DFT results

| formula | space group | case | functional | remark | result | experimental value |
|---|---|---|---|---|---|---|
| CdAs2 | I4122 | -0.75% uniaxial strain along [110] | TM | - | calculated minimum direct band gap 0.924 eV | - |
| CuAu-I-type PtMn | - | - | PBEsol+SOC | - | density of electronic states g(E) within roughly 0.4 eV on either side of the Fermi level 0.587 states/eV per atom; maximum atom-resolved spin moment 3.620 Bohr magnetons; maximum absolute local orbital moment 0.036 Bohr magnetons | ordered moment 4.3 μB (tetragonal, for Mn, 290 K) |
| cubic SnHfO3 | - | - | r²SCAN | - | average volume per atom 14.0 Å3/atom | - |
| MoIr2 | Cmcm | - | HSE | - | average volume per atom 14.3 Å3/atom | - |
| α-V2O5 | - | under biaxial strain of +1% in the (001) plane | MACE-MPA-0 (machine-learned potential) | doubtful: it relaxed to a cell whose proportions differ from the given one's by over 8% | elastic strain energy 1.945 meV per atom; direction-averaged in-plane stress σip (positive for tension) 2.178 GPa | - |
| chalcopyrite ZnSiP2 | I-42d | - | PET-MAD-S 1.6+D3(BJ) (machine-learned potential) | - | average κL at 300 K 28.13 W m-1 K-1; κph(300 K) perpendicular to the c axis 27.41 W m-1 K-1; lattice thermal conductivity parallel to c (300 K) 29.56 W m-1 K-1; average κL at 300 K (isotopically pure) 29.28 W m-1 K-1 | - |
| ScAu4 | I4/m | uniaxially strained by +2.4% along [110] | GGA-PBEsol | - | average volume per atom 17.3 Å3/atom | - |
| rock-salt InTe | - | uniaxially strained by -1% along [111] | GGA-PBEsol | - | average volume per atom 29.1 Å3/atom | unstrained InTe (Fm-3m): volume 29.22 Å³/atom (diffraction) |